A neutral gold vacancy in Fe-Ni-Au-Cu compound Fe2Ni2AuCu in Pm (36-atom cell) was studied in GGA-PBE (remark: doubtful), where its total spin magnetic moment of the cell equals 40.13 μB. Within GGA-PBEsol, the (10-10) surface of wurtzite SnC in P63mc (12.3 Å film, hydrogen-capped) is found to have a slab thickness between the outermost non-H nuclei of 10.23 Å and a d_min (non-H atoms only) of 2.157 Å. Silver on the lithium site (13-fold site) in lithium silicide Li2Si in R-3m (6.25% Ag) was studied in revPBE+D3(BJ), where its DOS within ~0.4 eV of EF equals 0.186 states/eV per atom. A neutral lithium interstitial in Mo4S4SeTe3 in P3m1 (36-atom cell, from the pure elements) was studied in SevenNet-l3i5 (machine-learned potential) (remark: doubtful: it includes the strain energy of another functional's geometry), where its formation energy E_f equals -1.29 eV. Within optB88-vdW, the (10-10) surface of WN in P63mc (7.5 Å film) is found to have a WF of 4.67 eV. Measurements on WN (phase not stated) find a work function of 5 eV (capacitor top electrode material). Within rSCAN, Na2PdC2 in P-3m1 is found to have a calculated widest DOS gap near the Fermi level EF of 0.986 eV and a calculated gap between the highest occupied and lowest unoccupied levels of 0.986 eV. When it is measured, the smallest direct gap is 2.09 eV (powder, diffuse reflectance). Within r²SCAN, copper on the cobalt site in Co-Ni-Al compound CoNi2Al3 in P-3m1 (1 in 6) is found to have a DOS within ~0.4 eV of EF of 0.516 states/eV per atom. Y2Sc3InAl2N8 in Pm was studied in PET-MAD-S 1.6 (machine-learned potential), where its bulk modulus equals 188 GPa. Ti3MoSi2C6 in C2 was studied in PET-OMAD-S (machine-learned potential), where its lowest zone-center optical phonon frequency (negative if imaginary) equals 177.2 cm⁻¹. Within GGA-PBEsol, Ru2CoSn in Fm-3m is found to have an atomic volume of 14.3 Å³/atom. Within GGA-PBE, Hf3ScN4 in Pm-3m is found to have a frequency of the highest optical mode at Γ in the computed cell of 493.8 cm⁻¹ and an enthalpy of mixing ΔH_mix from the Fm-3m end members HfN and ScN of -53.45 meV per atom. Tl3SiF7 in P4/mbm was studied in RPBE, where its average electron effective mass equals 0.48 mₑ. ZnGeBr6 in R3 was studied in PBE+D3(BJ) (remark: doubtful), where its hole effective mass mh* harmonically averaged over directions equals 1.152 mₑ. A neutral O interstitial in alpha-quartz SiO2 in P3121 (27-atom cell) was studied in GGA-PBEsol, where its maximum displacement of a host atom from its unrelaxed position equals 0.634 Å. Within LDA, a (110)-oriented zincblende InBi surface (11.8 Å film) is found to have an ionization potential of 4.34 eV. A film with its surfaces parallel to the (11-20) planes of calcium silicide CaSi2 (about 12 Å thick) was studied in GGA-PBEsol, where its DOS within ~0.2 eV of EF equals 0.220 states/eV per atom. A neutral germanium vacancy (next to 3 Ge and 1 Si) in GeSi3 in P21/m (32-atom cell) was studied in GGA-PBE, where its average nearest-neighbor outward relaxation at the defect site equals -0.091 Å and its maximum displacement of a host atom from its unrelaxed position equals 0.426 Å. The (001) surface of manganese telluride MnTe2 in Pa-3 (6.7 Å film) was studied in GGA-PBE (remark: doubtful), where its DOS within ~0.2 eV of EF equals 0.646 states/eV per atom and its spin polarisation in the vicinity of the Fermi level equals 6.19 %. AlGa5P2As4 in P1 was studied in GGA-PBEsol, where its hole effective mass mh* harmonically averaged over directions equals 0.145 mₑ and its enthalpy of mixing ΔH_mix from the Imm2 end members Ga3PAs2 and Al3PAs2 equals 3.070 meV per atom. Within LDA, a film with its surfaces parallel to the (110) planes of Li-Ag-Pb compound Li2AgPb (about 9 Å thick) is found to have a WF of 4.23 eV. Within GGA-PBE, a (001)-oriented γ-SnF2 surface in P41212 (8.2 Å film) (remark: doubtful: it includes the strain energy of another functional's geometry) is found to have a surface energy σ of 0.12 J/m^2. Within GGA-PBE, the La-Ag-Mg-In compound La4Ag8Mg3In in Pm-3m is found to have an atomic volume of 24.0 Å³/atom. Within GGA-PBE, the (100) surface of magnesium antimonide MgSb2 in P21/m (9.1 Å film) is found to have a WF of 4.30 eV. Within GGA-PBE, the cobalt copper silicide Co4Cu7Si in P-43m is found to have a mass density of 7.115 g/cm3, a mean NN distance of 2.345 Å, a cell length a of 5.489 Å, a mean bond length at the Si site for 4-fold coordination of 2.279 Å and a mean bond length at the Cu site for 4-fold coordination of 2.392 Å. a (110)-oriented zircon LuVO4 surface (10.0 Å film) was studied in SevenNet-0 (machine-learned potential), where its surface energy σ equals 0.78 J/m^2. Within LDA, nitrogen on the carbon site in rocksalt HfC (1 in 16) is found to have a DOS within ~0.4 eV of EF of 0.146 states/eV per atom. Niobium on the tellurium site in Ni3TeO6 in R3 (1 in 4) was studied in r2SCAN+rVV10 (remark: not the ground state), where its total spin magnetic moment of the cell equals 23 μB and its largest local spin magnetic moment μ_spin equals 1.649 μB. a (010)-oriented GeSiO4 surface in Cmmm (12.3 Å film) was studied in HSE06@PBE, where its calculated band gap equals 4.06 eV. MnCu in R-3m was studied in GGA-PBE (remark: not the ground state), where its atomic volume equals 12.3 Å³/atom. Within GGA-PBEsol, a (0001)-oriented alpha-quartz GeO2 surface in P3221 (9.5 Å film) is found to have a mean NN distance of 1.744 Å, a height difference between the highest and lowest nuclei in the film of 7.099 Å and a shortest nearest-neighbor distance of 1.736 Å. Within revTPSS, a film with its surfaces parallel to the (100) planes of CsHF2 (about 9 Å thick (on the ordered crystal's own axes), with Br for the outermost F) is found to have an electron affinity (EA) of 1.87 eV. Within LDA, Sc2In2Al3GaO12 in R3 (remark: doubtful: it includes the strain energy of another functional's geometry) is found to have an enthalpy of mixing ΔH_mix from the R3 end members ScInAl2O6 and ScInGa2O6 of 2.669 meV per atom.